With r2SCAN+rVV10 shifted to the HSE06 gap, we obtain for K(H2SeO3)(HSeO3) in P21/c a refractive index at 589 nm (at 12° from c) of 1.71, a refractive index at 589 nm (at 14° from a) of 1.77 and a refractive index at 589 nm (along b) of 1.77. Calculations on BiAg3Se3 in R-3 with r2SCAN shifted to the HSE06 gap+SOC yield a refractive index at 589 nm (across c) of 3.36 and a refractive index at 589 nm (along c) of 4.07. Calculations on PdYLaSe3 in P21/m with r2SCAN shifted to the HSE06 gap yield a refractive index at 589 nm (at 25° from a) of 3.21, a refractive index at 589 nm (along b) of 3.41 and a refractive index at 589 nm (at 12° from c) of 3.70. Calculations on FeOBr in Pmmn with r2SCAN+U+rVV10 shifted to the HSE06 gap yield a refractive index at 589 nm (along a) of 2.60, a refractive index at 589 nm (along b) of 2.31 and a refractive index at 589 nm (along c) of 2.40. Calculations on scheelite-type RbIO4 with r2SCAN shifted to the HSE06 gap yield a refractive index at 589 nm (across c) of 1.72 and a refractive index at 589 nm (along c) of 1.71. When it is measured, the refractive index is 1.603 (powder, at 589 nm, in the basal plane, grain immersion in white light) and the refractive index is 1.621 (powder, at 589 nm, along c, grain immersion in white light). With r2SCAN+rVV10 shifted to the HSE06 gap, we obtain for LiGeCl3 in R3m a refractive index at 589 nm (across c) of 1.86 and a refractive index at 589 nm (along c) of 1.83. With r2SCAN+rVV10 shifted to the HSE06 gap, we obtain for CsGeBrF2 in P21/m a refractive index at 589 nm (nearly perpendicular to the ab plane) of 1.65, a refractive index at 589 nm (along b) of 1.69 and a refractive index at 589 nm (at 3° from a) of 2.01. With r2SCAN shifted to the HSE06 gap, we obtain for ZnLuPO in R-3m a refractive index at 589 nm (across c) of 3.00 and a refractive index at 589 nm (along c) of 3.05. With r2SCAN shifted to the HSE06 gap, we obtain for AcAgOS in P4/nmm a refractive index at 589 nm (across c) of 2.60 and a refractive index at 589 nm (along c) of 2.53. Calculations on TiPbO3 in R-3 with r2SCAN shifted to the HSE06 gap yield a refractive index at 589 nm (across c) of 2.31 and a refractive index at 589 nm (along c) of 2.23. Experimentally, TiPbO3 (P4mm) has a refractive index of 2.6676 (at 632.8 nm, in the basal plane, 298 K) and a refractive index of 2.7744 (at 488 nm, along c, 298 K). With r2SCAN+rVV10 shifted to the HSE06 gap, we obtain for UBiSe4 in C2/m a refractive index at 589 nm (nearly perpendicular to the bc plane) of 3.13, a refractive index at 589 nm (at 9° from c) of 3.86 and a refractive index at 589 nm (nearly perpendicular to the ac plane) of 3.95. With r2SCAN+rVV10 shifted to the HSE06 gap, we obtain for C4H6FKN2O6S in P-1 a refractive index at 589 nm (at 38° from a) of 1.53, a refractive index at 589 nm (at 53° from a) of 1.65 and a refractive index at 589 nm (at 16° from b) of 1.72.